Computed values

TlAlCl4 (I4/mcm)
functional: DFT-PBE
volume: 27.0 Å³/atom

rock-salt ZrN (Fm-3m), at 2.5 GPa
functional: DFT-PBE
volume: 12.0 Å³/atom
observed: ZrN (Fm-3m) at ambient pressure: volume = 11.99 Å³/atom (diffraction)